Calculated properties

revTPSS predicts that a neutral Tl vacancy (V_Tl) in tetragonal palladium thallium arsenide Pd₅TlAs (space group P4/mmm, No. 123) (28-atom cell) has a density of states within about 0.4 eV of the Fermi level of 0.342 states/eV per atom.
DFT (LDA) gives tetragonal calcium palladium germanide CaPd₂Ge₂ (space group I4/mmm, No. 139) a density of states within about 0.4 eV of the Fermi level of 0.509 states/eV per atom.
DFT-PBEsol predicts that P substituting for S in pyrite-type OsS2 (space group Pa-3) (1 in 32) (remark: doubtful) has a density of states within about 0.4 eV of the Fermi level of 0.169 states/eV per atom.
RPBE predicts that CaF2-type NiSi₂ (remark: doubtful) has a density of states within about 0.4 eV of the Fermi level of 0.273 states/eV per atom.
DFT-PBE gives CsCl-type CoFe (remark: doubtful) a density of states within about 0.4 eV of the Fermi level of 0.705 states/eV per atom and a spin polarisation near the Fermi level of -57.53 %.
PBE+D3(BJ) gives a neutral Ta vacancy (V_Ta) in hexagonal tantalum tungsten selenide TaWSe₄ (space group P6̄m2, No. 187) (24-atom cell) a density of states within about 0.4 eV of the Fermi level of 0.284 states/eV per atom.
DFT-PBE predicts that Mo-site W (W_Mo) in orthorhombic molybdenum germanide MoGe₂ (space group Pnma, No. 62) (25% W) has a density of states within about 0.4 eV of the Fermi level of 0.152 states/eV per atom.
DFT-PBEsol gives orthorhombic Mn-Fe-Co compound MnFe₂Co (space group Imma, No. 74) a density of states within about 0.4 eV of the Fermi level of 1.014 states/eV per atom, a spin polarisation near the Fermi level of 39.88 %, a largest spin moment on one atom of 2.482 μB and an energy of mixing from MnFe3 and MnCo3 in the P4/mmm structure of -25.54 meV/atom.
DFT-PBE gives Bi substituting for Ti (site 2 of 2) in TaNbTiN3 (space group P-6m2) (16.7% Bi) a density of states within about 0.4 eV of the Fermi level of 0.354 states/eV per atom.
DFT (LDA) gives Al (space group Fm-3m) a density of states within about 0.4 eV of the Fermi level of 0.410 states/eV per atom, a Drude plasma energy (mean over directions) of 12.60 eV and a resistivity times mean free path, ρλ (mean over directions) of 4.919 10⁻¹⁶ Ω m². Measurements on it find a plasma energy of 14.98 eV and a product of resistivity and mean free path of 7.6 10⁻¹⁶ Ω m² (single crystal, by Fuchs' model, residual resistivity against thickness).
AM05 gives N-site O (O_N) (site 2 of 4) in rhombohedral hafnium niobium nitride Hf₆NbN₇ (space group R3̄m, No. 166) (14.3% O) (remark: doubtful: the average over energy may be far from the value at the Fermi level itself, and can even change the other way) a density of states within about 0.4 eV of the Fermi level of 0.335 states/eV per atom.
DFT-PBEsol predicts that Sn-site Hf (Hf_Sn) in rhombohedral cadmium tin sulfide CdSnS₃ (space group R32, No. 155) (1 in 6) (remark: doubtful) has a density of states within about 0.4 eV of the Fermi level of 0.025 states/eV per atom.